Simulation summary

formula & space group & case & method & remark & formation energy [eV per atom] & expt. \\
\hline
LaScO3 & P3m1 & - & rSCAN & doubtful: it includes the strain energy of another functional's geometry & -3.66 & - \\
BeTiCTe & I2₁2₁2₁ & - & PBE & doubtful: it includes the strain energy of another functional's geometry & 0.02 & - \\
Nb₂CIn MAX phase & P6₃/mmc & - & LDA & doubtful: it includes the strain energy of another functional's geometry & -0.51 & - \\
intermetallic PdIn₂ & Immm & - & PBEsol & - & -0.29 & - \\
SnSiO₄ & Cmmm & - & PBEsol & - & -2.17 & - \\
Ga₂PSb & P4/mmm & - & LDA & - & 0.10 & - \\
Pt2ZnCoO4 & P2/m & - & r2SCAN & doubtful: it includes the strain energy of another functional's geometry & -1.01 & - \\
NiSb & F-43m & - & LDA & - & 0.22 & NiSb (P63/mmc): formation enthalpy -70.6 kJ/mol (give or take 0.019, at 298 K, by direct synthesis calorimetry) \\
silver indium telluride (AgInTe₂) & R3̄m & - & PET-OMat-S (machine-learned potential) & - & -0.19 & AgInTe2 (I-42d): formation enthalpy -115 kJ/mol (at 298 K, by electromotive force measurements) \\
Ni3AuCu2Sn2 & Pm & - & PBE & doubtful: it includes the strain energy of another functional's geometry & -0.05 & - \\
hafnium tantalum niobium carbide (Hf₂TaNbC₄) & Imma & Imma order with 46% unlike pairs & PET-MAD-S 1.6 (machine-learned potential) & - & -0.95 & - \\
intermetallic TiRh & P6̄m2 & - & PBEsol & - & -0.46 & TiRh (phase not stated): formation enthalpy -143 kJ/mol (calorimetry at 1400 K, high-temperature mixing calorimetry) \\
B82 Ni₂In & - & - & PW91 & doubtful: it includes the strain energy of another functional's geometry & 0.07 & - \\
Co2NiCu & I4/mmm & - & PBE & doubtful: it includes the strain energy of another functional's geometry & 0.13 & - \\
bismuth lead tantalum oxide (BiPb₂TaO₆) & Pmm2 & - & r2SCAN & - & -1.83 & - \\
hafnium nitride (HfN) & P6₃/mmc & - & PW91 & doubtful: it includes the strain energy of another functional's geometry & -1.69 & HfN (B1, Fm-3m): formation enthalpy -88.2 kcal/mol (298 K) \\
cadmium niobium antimonide (CdNbSb₂) & P3m1 & - & MACE-MPA-0 (machine-learned potential) & - & 0.30 & - \\
K₂BaGeO₄ & I4̄ & - & SevenNet-0 (machine-learned potential) & - & -2.00 & - \\
L12 PdCu3 & Pm-3m & started as P4/mmm (form 2) & PET-MAD-S 1.6 (machine-learned potential) & - & -0.10 & - \\
Pt2S3Se & P3m1 & - & PBE+D3(BJ) & - & -0.41 & - \\
HfNb3N4 & Pmm2 & - & PET-MAD-S 1.6 (machine-learned potential) & - & -1.50 & - \\
nickel cobalt boride (NiCoB₂) & P2₁/m & - & PBEsol & - & -0.38 & - \\
Hf₃Si₃N₈ & C2 & - & PBEsol & - & -1.35 & - \\
GaSc3O6 & R3 & - & MS2 & doubtful: it includes the strain energy of another functional's geometry & -3.18 & - \\
tantalum sulfide (Ta₂S₅) & Cmmm & - & SevenNet-l3i5 (machine-learned potential) & - & -0.68 & - \\
intermetallic Ag₅AuSn₂ & Pmm2 & - & rSCAN & doubtful: it includes the strain energy of another functional's geometry & -0.01 & - \\
scandium yttrium nitride (ScYN₂) & C2/m & - & PBEsol & - & -1.94 & - \\
intermetallic Fe₂Pt₃Mn₃ & P4mm & - & PBEsol & doubtful & -0.09 & - \\
Fe4Ni & Fmmm & - & PBEsol & - & 0.02 & - \\
mercury zinc telluride (HgZnTe₂) & Pmn2₁ & - & PET-OMAD-S (machine-learned potential) & doubtful: it includes the strain energy of another functional's geometry & -0.10 & - \\
potassium manganese fluoride (KMn₂F₆) & Imma & - & PBE+U & - & -2.93 & - \\
Cd₂AsCl & R3̄m & - & PBE & - & -0.36 & - \\